Calculated properties

Pb3CdS2Se2 (R3m), As substituting for S (next to 3 Cd and 3 Pb), 1 in 8 | r²SCAN | unit-cell edge length a 4.214 Å | c-axis length 41.20 Å | mean dopant–neighbour distance over the 6 closest atoms 2.908 Å | relative change in volume per atom 0.317 %
Hg3Zn3S4Se2 (#25), substitutional lithium impurity at the zinc site (site 3 of 3), 1 in 6 | r²SCAN | unit-cell edge length a 4.002 Å | lattice constant b 4.043 Å | c-axis length 17.51 Å | mean dopant–neighbour distance over the 4 closest atoms 2.417 Å | relative change in volume per atom -0.097 %
GeS2 (#43), substitutional selenium impurity at the sulfur site (site 1 of 3), 1 in 24 | r²SCAN | unit-cell edge length a 11.14 Å | lattice constant b 22.78 Å | c-axis length 7.991 Å | mean dopant–neighbour distance over the 2 closest atoms 2.356 Å | relative change in volume per atom 0.717 %
KInO2 (#166), substitutional silicon impurity at the indium site, 1 in 7 | r²SCAN | unit-cell edge length a 3.268 Å | c-axis length 18.37 Å | mean dopant–neighbour distance over the 6 closest atoms 1.877 Å | relative change in volume per atom -2.252 %
ZrNi2Ge3 (#139) | r²SCAN | unit-cell edge length a 3.917 Å | c-axis length 23.91 Å
CsCl-type ScIr | r²SCAN | unit-cell edge length a 3.212 Å | calculated density 11.89 g/cc | mean distance to the closest neighbouring atom 2.781 Å | shortest nearest-neighbor distance 2.781 Å; vs lab value: a = 3.206 Å (diffraction)
FeB (#141) | r²SCAN | unit-cell edge length a 2.919 Å | c-axis length 15.34 Å | calculated density 6.777 g/cc | mean distance to the closest neighbouring atom 1.965 Å | average distance from Fe to its 7 nearest neighbors 2.172 Å; vs lab value: FeB (orthorhombic, Pnma): density = 6.73 g/cm³
TiAu4Zn3 (#123), substitutional copper impurity at the gold site, 1 in 16 | r²SCAN | unit-cell edge length a 4.402 Å | c-axis length 6.536 Å | mean dopant–neighbour distance over the 8 closest atoms 2.691 Å | relative change in volume per atom -1.060 %
W2TiMoTe8 (#25) | r²SCAN+rVV10 | unit-cell edge length a 3.573 Å | lattice constant b 14.04 Å | c-axis length 6.233 Å
Pd8Au2Te (#12) | r²SCAN | unit-cell edge length a 14.28 Å | lattice constant b 4.118 Å | c-axis length 6.123 Å | calculated density 13.02 g/cc | mean distance to the closest neighbouring atom 2.757 Å | angle between the a and c axes of the conventional cell 103.4 °
ordered Ga0.75Al0.25Se (#156), substitutional iodine impurity at the selenium site (site 5 of 8), 1 in 24 | r²SCAN+D3(BJ) | unit-cell edge length a 3.762 Å | c-axis length 32.34 Å | mean dopant–neighbour distance over the 3 closest atoms 2.789 Å | relative change in volume per atom 0.680 %
V2CoPd (#123) | r²SCAN | unit-cell edge length a 2.612 Å | c-axis length 7.406 Å
TaMoN (#129), substitutional selenium impurity at the nitrogen site, 25% Se | r²SCAN | unit-cell edge length a 3.046 Å | c-axis length 9.878 Å | mean dopant–neighbour distance over the 6 closest atoms 2.895 Å | relative change in volume per atom 23.86 %
Zn2SiO4 (#121) | r²SCAN | unit-cell edge length a 4.736 Å | c-axis length 7.700 Å | calculated density 4.285 g/cc | mean distance to the closest neighbouring atom 1.730 Å | shortest nearest-neighbor distance 1.633 Å; vs lab value: Zn2SiO4 (willemite, R-3): density = 4 g/cm³ (specific gravity)
Sr2WAgO6 (#12), substitutional calcium impurity at the strontium site, 1 in 6 | r²SCAN | unit-cell edge length a 10.22 Å | lattice constant b 5.580 Å | c-axis length 5.586 Å | mean dopant–neighbour distance over the 7 closest atoms 2.551 Å | relative change in volume per atom -0.865 %
Y4SiSb2 (#122), substitutional arsenic impurity at the antimony site, 1 in 8 | r²SCAN | unit-cell edge length a 8.949 Å | c-axis length 9.207 Å | mean dopant–neighbour distance over the 8 closest atoms 3.091 Å | relative change in volume per atom -1.283 %
Ag3Ga2Al6 (#166), substitutional lead impurity at the aluminum site (next to 9 Al and 3 Ga), 1 in 24 | r²SCAN | unit-cell edge length a 2.950 Å | c-axis length 73.86 Å | mean dopant–neighbour distance over the 12 closest atoms 2.990 Å | relative change in volume per atom 2.643 %
InGa3Al2P6 (#5) | r²SCAN | unit-cell edge length a 12.38 Å | lattice constant b 5.533 Å | c-axis length 7.831 Å
ordered In0.75Ga0.25P0.25As0.75 (#1), substitutional carbon impurity at the arsenic site (next to 4 In), 1 in 12 | r²SCAN | unit-cell edge length a 4.143 Å | lattice constant b 7.217 Å | c-axis length 7.199 Å | mean dopant–neighbour distance over the 4 closest atoms 2.203 Å | relative change in volume per atom -3.418 %
RhCuAl (Fmmm) | r²SCAN | unit-cell edge length a 5.658 Å | lattice constant b 7.972 Å | c-axis length 8.417 Å | calculated density 6.769 g/cc | mean distance to the closest neighbouring atom 2.483 Å | average distance from Cu to its 10 nearest neighbors 2.741 Å
ScAgH4Cr2O10 (#2) | r²SCAN | unit-cell edge length a 5.584 Å | lattice constant b 6.038 Å | c-axis length 7.320 Å
L12 TaCo3 (Pm-3m), Si substituting for Co, 1 in 24 | r²SCAN | unit-cell edge length a 3.607 Å | mean dopant–neighbour distance over the 12 closest atoms 2.563 Å | relative change in volume per atom 0.549 %
Ti2MnIn (#123), substitutional mercury impurity at the indium site, 1 in 8 | r²SCAN | unit-cell edge length a 3.069 Å | c-axis length 6.753 Å | mean dopant–neighbour distance over the 12 closest atoms 2.978 Å | relative change in volume per atom -0.158 %
LiPd2 (#227), substitutional silver impurity at the lithium site, 1 in 8 | r²SCAN | unit-cell edge length a 7.342 Å | mean dopant–neighbour distance over the 16 closest atoms 3.075 Å | relative change in volume per atom 0.036 %